Computed values

BaCdH2O2F2 [Pm] was studied in DFT-PBEsol, where its enthalpy of formation equals -2.0 eV atom⁻¹.
LiCuO [I4/mmm] was studied in hybrid DFT (HSE06), where its calculated E$_g$ (direct) equals 2.993 eV.
Within TM, VGaF$_6$ [R-3] (under biaxial strain of +2.25% in the (0001) plane) is found to have a calculated E$_{gap}$ of 1.1 eV.
Ag2SnH6 [Fm-3m] was studied in hybrid DFT (HSE06), where its electronic DOS in a window of about ±0.2 eV centered on the Fermi energy equals 0.009 states/eV per atom.
Within DFT (r2SCAN), BaSiF$_6$ [Fm-3m] (under biaxial strain of +3% in the (001) plane) is found to have a lowest zone-centre optic mode frequency (negative when imaginary) of 34.08 cm^-1, an average electronic part of the relative permittivity of 1.716, a directionally averaged long-wavelength refractive index of 1.310 and an optical anisotropy Δn (n$_e$ − n$_o$) of 0.006.
Within DFT (r2SCAN), TiCoSi [P-62m] is found to have an enthalpy of formation of -0.7 eV atom⁻¹.
Within DFT-PBEsol, AlNbO$_4$ [Cmmm] is found to have an incompressibility of 221 GPa.
CaAuAs [P6$_3$mc] was studied in WC, where its calculated E$_{gap}$ equals 0.0 eV.
Within DFT-PBEsol, Ag2GeSTe2 [P3m1] is found to have an enthalpy of formation of -0.1 eV atom⁻¹.
Within r2SCAN-L, AgPd$_2$Sn [P4mm] (remark: doubtful) is found to have a mean Fermi velocity ⟨v$_F$⟩ of 5.766 10⁵ m/s.
BaCa$_3$Pb$_8$ [R32] was studied in HISS, where its volume equals 37 Å3/atom.
Within r2SCAN+D3(BJ), Pt$_5$Pd$_3$ [R-3m] is found to have a volume of 15 Å3/atom.
Ga$_3$PAsSb [Cm] was studied in DFT (r2SCAN), where its volume equals 24 Å3/atom.
Pd$_3$Ga [Pm-3m] was studied in SCAN, where its electronic DOS in a window of about ±0.2 eV centered on the Fermi energy equals 0.858 states/eV per atom and its mean Fermi velocity ⟨v$_F$⟩ equals 3.405 10⁵ m/s.
Zr2Ir3Cd2 [R-3m] (+1.2% uniaxial strain along [1-100]) was studied in PET-OMat-S (machine-learned potential), where its strain energy equals 1.127 meV per atom and its uniaxial stress σ (positive in tension) equals 1.534 GPa.
PdSe$_2$F [C222$_1$] was studied in DFT-PBEsol (remark: without LO-TO splitting), where its highest optical phonon frequency at Γ equals 311 cm^-1.
Within hybrid DFT (HSE06), ZnTe (under biaxial strain of +2.25% in the (111) plane) is found to have a calculated E$_{gap}$ of 1.9 eV. Experimentally, unstrained ZnTe (F-43m) has a band gap of 2.28 eV (298 K).
Within SCAN0, Al$_2$PSb [P3m1] (under biaxial strain of +2% in the (0001) plane) is found to have a volume of 25 Å3/atom.
fergusonite YNbO4 [C2/c] was studied in DFT (r2SCAN), where its density ρ equals 5.527 g/cm³, its mean nearest-neighbour (NN) spacing equals 1.953 Å, its unit cell dimension a equals 7.080 Å, its unit-cell parameter b equals 10.98 Å, its c-axis length equals 5.092 Å and its conventional unit cell angle β equals 131.7 degrees. Experimentally, YNbO4 (C2/c) has a density of 5.57 g/cm³ (β-fergusonite, calculated from cell) and a = 7.645, b = 10.999, c = 5.317 Å (structure refinement by Weitzel & Schröcke, on the paper's own axes).
HfW$_2$VC$_4$ [P4/mmm] was studied in PET-MAD-S 1.6 (machine-learned potential) (remark: without LO-TO splitting), where its highest optical phonon frequency at Γ equals 731 cm^-1.
OsO$_4$ [I-42m] (under an applied pressure of 2 GPa) was studied in rVV10, where its volume equals 14 Å3/atom. In experiments on OsO4 (C2) at ambient pressure, the volume is 16.43 Å³/atom (diffraction).
Within DFT (r2SCAN), HfTa$_3$CN$_3$ [Pm-3m] (remark: without LO-TO splitting) is found to have a highest optical phonon frequency at Γ of 568 cm^-1.
Cd3Hg2Zn3S8 [P3m1] (at 3 GPa) was studied in hybrid DFT (HSE06), where its unit cell dimension a equals 3.971 Å, its c-axis length equals 26.34 Å, its density ρ equals 5.498 g/cm³, its mean nearest-neighbour (NN) spacing equals 2.412 Å, its shortest Zn–neighbor distance in the first coordination shell equals 2.311 Å and its longest Zn bond length in the first coordination shell equals 2.395 Å.
Y$_2$PtAg [Fm-3m] was studied in PET-OMAD-S (machine-learned potential), where its volume equals 21 Å3/atom.
Within DFT (r2SCAN), SnSi$_3$O$_8$ [Pmmm] is found to have a volume of 9 Å3/atom.
HfAuAl [F-43m] was studied in DFT-PBEsol (remark: doubtful), where its average electronic part of the relative permittivity equals 21.06 and its directionally averaged long-wavelength refractive index equals 4.589.
TlSe-type InGaSe2 [I4/mcm] was studied in PET-OMAD-S (machine-learned potential) (remark: without LO-TO splitting), where its highest optical phonon frequency at Γ equals 266 cm^-1.
Within DFT-PBEsol, Co4Al4SiGe [C2/m] is found to have an enthalpy of formation of -0.5 eV atom⁻¹.
Al$_2$In$_2$N$_2$PAs [Pmm2] (biaxially strained by +2% in the (100) plane, cell otherwise fixed) was studied in DFT (r2SCAN), where its lowest zone-centre optic mode frequency (negative when imaginary) equals 83.59 cm^-1.
Within rVV10, SiSTe [P2$_1$/c] is found to have an electron effective mass of 0.59 mₑ.
ScInSe$_2$O$_6$F$_2$ [Pm] was studied in DSH, where its calculated E$_{gap}$ equals 6.9 eV.
Ni2AlSi [Fm-3m] was studied in SevenNet-l3i5 (machine-learned potential) (remark: without LO-TO splitting), where its highest optical phonon frequency at Γ equals 328 cm^-1.